LuGeNO2 (Imma), on the lattice of LaGeNO2; mBJ; computed smallest direct gap 1.901 eV
Mg2Zn3O5 (I4/mmm, No. 139); r2SCAN+D3(BJ)-ATM; computed smallest direct gap 3.635 eV; vs measured: Zn0.6Mg0.4O (alloy, wurtzite, P63mc): optical gap 4.35 eV (film, 298 K, direct-gap plot, excitonic edge, barrier layer, optical transmittance)
Cs3RbAuI2Cl (Pm); HSE06; computed smallest direct gap 4.070 eV
CsRb2Na3Sb2 (R-3m, No. 166); r2SCANh; computed smallest direct gap 1.169 eV
SnSi3 (P-4m2, No. 115), external pressure of 0.5 GPa; HSE12; computed smallest direct gap 1.241 eV
wurtzite InAs (P6_3mc, No. 186), uniaxial strain ∥ [0001]: -1.6%; GW (G₀W₀@HSE06); computed smallest direct gap 0.649 eV; vs measured: InAs (wurtzite, P63mc): band gap 0.48 eV (nanostructure, 10 K, polarized photocurrent spectroscopy)
CaCu2SiS4 (I-42m, No. 121); r2SCAN+D3(BJ)-ATM; computed smallest direct gap 2.291 eV
AlGa2P2Sb (Cm, No. 8), -1% biaxial strain parallel to (100); HSE06; computed smallest direct gap 1.380 eV
B5P3Sb2 (R3m, No. 160); PBEsol0; computed smallest direct gap 2.630 eV
ScIn2GaN4 (C2/m, No. 12), +3% biaxial strain parallel to (010); DD-RSH-CAM; computed smallest direct gap 1.782 eV
InGa3As4 (R3m, No. 160); HSE06; computed smallest direct gap 0.738 eV; vs measured: In0.25Ga0.75As (alloy, F-43m): band gap 1.18 eV (film, strained on GaAs, optical measurement)
NaRb2TlF6 (R-3, No. 148), -2.25% biaxial (0001) strain at constant perpendicular cell length; HSE06; computed smallest direct gap 5.798 eV